Simulation summary

LuIrAl [P-62m], -2.4% biaxial strain in the (0001) plane | DFT-r2SCAN | lattice constant a 6.760 Å | lattice constant c 4.105 Å | density 12.09 g/cm³ | mean distance to the nearest neighbour 2.680 Å | shortest distance from Ir to its first shell of neighbours 2.615 Å | longest distance from Ir to its first shell of neighbours 2.891 Å
NaLaZr₂O₆ [R3], -0.75% uniaxial strain along [1-100] | DFT-PBEsol | electron effective mass 1.57 electron masses
Bi₃O₄I [P4/mmm] | DFT-PBEsol | calculated band gap 1.09 eV
FeCo2Ni [I-4m2] | DFT (LDA) | magnetic moment 1.51 μB per atom
C₁₂H₃₂N₂Se₉ [C2] | r2SCAN+D3(BJ) | shear modulus (Hill average) 2.48 GPa | Young's modulus (Hill average) 6.78 GPa | Poisson's ratio (Hill average) 0.366
Bi4Sb2S9 [Cm] | r2SCAN+D3(BJ) | mean distance from the S site to its first shell of neighbours 2.823 Å
Hg6TeS3Se2, sheet, +0.8% biaxial strain in its plane | SCAN (remark: doubtful) | electron affinity 4.98 eV
TaPtS₄ [P2/m] | rev-vdW-DF2 | density 7.069 g/cm³ | mean distance to the nearest neighbour 2.436 Å | lattice constant a 5.619 Å | lattice constant b 3.513 Å | lattice constant c 6.000 Å | β of the conventional cell 90.43 °
n = 2 Ruddlesden–Popper Sr₃Ti₂O₇, -3% biaxial strain in the (110) plane | rigid-ion Morse (force field) | energy relative to the unstrained cell 23.30 meV/atom | mean in-plane stress, positive in tension -9.969 GPa
LuBiO₄ [P2₁/c], -1% uniaxial strain along [001] | DFT-HSE06 | calculated smallest direct gap 2.446 eV
Sr₂AgHgBi₂ [P3m1], +1.5% biaxial strain in the (0001) plane, other dimensions held | DFT-HSE06 | calculated band gap 0.00 eV
CsCl-type SrO, at 5 GPa | DFT-HSE06 | calculated smallest direct gap 4.341 eV; vs experiment: SrO (NaCl type, Fm-3m) at ambient pressure: smallest direct gap = 5.79 eV (single crystal, 2 K, direct gap at X point)
TiMnSe₄ [C2/m] | rVV10 (remark: without LO-TO splitting) | highest zone-center phonon 273 cm⁻¹
Pt₄AuNi₅ [P4/mmm] | DFT-PBEsol | lowest optical phonon at the zone centre (negative if imaginary) 46.87 cm⁻¹
Y5FeAg4 [P4/mmm] | DFT-HSE06 (remark: doubtful) | formation energy -0.27 eV per atom
L12 Ni₃Ge [Pm3̄m] | PET-OMat-S (machine-learned potential) | bulk modulus 190 GPa
Co₅CuAl₆ [Cmmm] | SevenNet-0 (machine-learned potential) (remark: without LO-TO splitting) | highest zone-center phonon 344 cm⁻¹
GaAl₂As₃ [P3m1] | DFT-r2SCAN (remark: doubtful) | electron effective mass 0.11 electron masses
LaIrGe3 [I4mm] | optB88-vdW | volume 20.7 Å³ per atom
ScAgCu₄ [F4̄3m] | DFT-r2SCAN | density of states within about 0.2 eV of the Fermi level 0.604 states/eV per atom | shear modulus (Hill average) 46.57 GPa | Young's modulus (Hill average) 125.0 GPa | elastic constant C11 189.7 GPa | elastic constant C12 102.8 GPa | elastic constant C44 48.79 GPa
UMn₂Ge₂ [I4/mmm] | DFT-HSE06 | magnetic moment 1.98 μB per atom; vs experiment: saturation moment per atom = 1.23 μB (single crystal, pulsed-field magnetisation along the easy c axis)
In₅AlP₄As₂ [P3m1] | r2SCAN+SOC | formation energy -0.42 eV per atom
MoCu₂B₄ [Immm] | PET-OMat-S (machine-learned potential) | lowest optical phonon at the zone centre (negative if imaginary) 71.99 cm⁻¹
anti-ThCr2Si2-type Gd₂BiO₂ | LDA+U+SOC | density of states within about 0.2 eV of the Fermi level 0.137 states/eV per atom | largest spin moment on one atom 6.819 μB | largest orbital moment on one atom, in size 0.014 μB